First-principles data

| Crystal | Symmetry | System | Theory | Remark | Result | experiment |
|---|---|---|---|---|---|---|
| monoclinic GaNbS2Se2 | Pm | - | DFT-LDA | doubtful: it includes the strain energy of another functional's geometry | ΔEf -0.67 eV per atom | - |
| SrAgNiAs2 | I-4m2 | - | DFT (PBE) | - | mean atomic volume 20.5 Å³ per atom | - |
| monoclinic ordered Hf0.25Zr0.25Ti0.5O2 | P2 | - | DFT (PBE) | - | ΔEf -3.22 eV per atom | - |
| trigonal ZnSiN2 | P3m1 | - | r2SCAN meta-GGA | - | conduction-band effective mass 0.25 mₑ | - |
| trigonal VSiCSn | P3m1 | - | DFT-LDA | - | DOS within ~0.4 eV of EF 0.787 states/eV per atom; near-EF spin polarization 14.56 %; largest local magnetic moment (spin contribution) 1.575 μB | - |
| Zr2S3Se | - | sheet, +1.6% biaxial strain in its plane | DFT (PBEsol) | doubtful | hole eff. mass (directional harmonic avg.) 1.923 mₑ | - |
| rhombohedral ZnZrO3 | R3c | - | rigid-ion Morse (force field) | - | elastic stiffness c44 111.5 GPa; ν_VRH 0.268; speed of sound (longitudinal, polycrystalline) 7.281 km s⁻¹; polycrystalline shear wave velocity 4.098 km s⁻¹; Debye temperature from elastic constants 600.7 K | - |
| rhombohedral ordered Sc0.5Ga0.5N | R-3m | +0.5% (0001) biaxial strain | DFT (PBE) | without LO-TO splitting | highest optical phonon frequency at Γ 613 cm^-1 | - |
| trigonal Al3SbAs2 | P3m1 | - | DFT (PBE) | - | mean atomic volume 25.7 Å³ per atom | - |
| GeSi11 | P-4m2 | +1.2% biaxial strain in the (001) plane | GFN1-xTB (tight binding) | - | hole eff. mass (directional harmonic avg.) 0.302 mₑ; E_strained − E_unstrained 2.510 meV/atom; mean biaxial stress (tension positive) 1.487 GPa | - |
| orthorhombic NbMnP | Pnma | -1% [010] uniaxial strain | DFT (PBE) | - | cell parameter a 6.199 Å; b 3.540 Å; cell length c 7.183 Å; crystal density 7.536 g/cc; mean NN distance 2.389 Å; minimum first-shell distance around Mn 2.291 Å | NbMnP (Pnma): a = 6.182, b = 3.557, c = 7.219 Å (single crystal, 293 K, single-crystal X-ray diffraction, on the paper's own axes) |
| tetragonal AgTlI2 | I4/mcm | - | DFT (PBEsol) | without LO-TO splitting | highest optical phonon frequency at Γ 137 cm^-1 | - |
| hexagonal LaCeBr6 | P-6 | +1.5% [0001] uniaxial strain | PBE+D3 | - | net magnetic moment μ 0.12 Bohr magnetons per atom | - |
| Sn2Ge5C | P3m1 | - | DFT (PBE) | - | mean atomic volume 24.1 Å³ per atom | - |
| tetragonal Sr2AlNbO6 | P4/mmm | - | DFT (PBEsol) | - | ΔEf -3.09 eV per atom | - |
| orthorhombic Cr2OSBr2 | Pmm2 | - | r2SCAN+rVV10 | - | cell parameter a 3.381 Å; b 4.450 Å; cell length c 8.060 Å; crystal density 4.271 g/cc; mean NN distance 2.284 Å | - |